Simulation summary

α′-Ag3In, [001], [110] shear strain component = +2.25% by r²SCAN (remark: doubtful) → ΔE vs. the undeformed cell 0.072 meV atom⁻¹
Cs3La3S4Te2 [P1] by r²SCAN (remark: doubtful) → direction-averaged hole mass mh (harmonic mean) 1.538 m₀
GeO8Si3 [Cc] by r²SCAN → ρ 3.305 g/cm3, average distance from each atom to its closest neighbor 1.621 angstrom, lattice constant a 7.235 angstrom, unit-cell edge length b 12.64 angstrom, c 7.204 angstrom, lattice angle β of the conventional cell 119.6 °
Ba2O3Sr [Immm] by mBEEF → average volume per atom 20.1 Å³/atom
O4TiZr [C2] by SCAN → calculated Eg^dir 3.419 eV [experimental value: O4TiZr (alloy, Pbcn): band gap = 3.65 eV (diffuse reflectance at room temperature)]
Ag4CaSb2 [R-3m] by HSE → average volume per atom 22.6 Å³/atom
Re2S7SeTa2 [P3m1] by r²SCAN (remark: doubtful: it includes the strain energy of another functional's geometry) → ΔHf -0.77 eV atom⁻¹
HfMoGe [Pnma], +4.5% biaxial strain in the (100) plane, other dimensions held by AM05 → calculated band gap 0.00 eV
RbS4TlY2 [P-6m2] by GGA-PBEsol → calculated Eg^dir 2.586 eV
Hg2Mg3S5 [R3m] by r²SCAN → ΔHf -1.08 eV atom⁻¹
AuCuGeS4Zn [I-4] by GGA-PBEsol → average volume per atom 19.4 Å³/atom
Co4Ge4Zr3 [Immm] by r²SCAN → ΔHf -0.58 eV atom⁻¹
MoNi3 [P6_3/mmc] by MACE-MPA-0 (machine-learned potential) → minimum optical phonon frequency ω_min at the Γ point (imaginary modes negative) 95.42 cm^-1
Co3NPt [Pm-3m] by GGA-PBEsol → average volume per atom 10.5 Å³/atom
SSe2Sn2 [Pm] by r2SCAN+rVV10 → DOS within ~0.4 eV of EF 0.359 states/eV per atom, ω_max(Γ) of the simulation cell 259.0 cm^-1, formation energy referenced to the R-3m phases of Sn2Se3 and Sn2S3 4.702 meV atom⁻¹
Ag2In2SeTe3 [C2] by HISS+SOC → average volume per atom 32.2 Å³/atom